Computed values

## MnPd (R-3m)
PW91 results
remark: not the ground state
atomic volume: 15.3 Å³ per atom
experiment: MnPd (P4/mmm): volume = 14.84 Å³/atom (diffraction)

## ordered RuGe₀.₇₅Si₀.₂₅ (R3), -2.25% biaxial strain in the (0001) plane
DFT-r2SCAN results
atomic volume: 13.6 Å³ per atom

## FeCoPtNi (Pmmm)
EAM (force field) results
atomic volume: 11.7 Å³ per atom

## HfO₂ (Pa3̄)
DFT-PBEsol results
remark: doubtful
atomic volume: 11.2 Å³ per atom
experiment: HfO2 (P21/c): volume = 11.53 Å³/atom (diffraction)

## HCoSe₂ (Cmcm), at 10 GPa
DFT-r2SCAN results
atomic volume: 14.9 Å³ per atom

## ordered W₀.₅Mo₀.₅Si₂ (Cmmm)
PET-OMat-S (machine-learned potential) results
atomic volume: 13.6 Å³ per atom

## TiRuO₃ (R3c), -1% biaxial strain in the (0001) plane
DFT-PBEsol results
atomic volume: 9.9 Å³ per atom

## CuPt-ordered In₀.₅Ga₀.₅Sb (R3m)
DFT (LDA) results
atomic volume: 30.4 Å³ per atom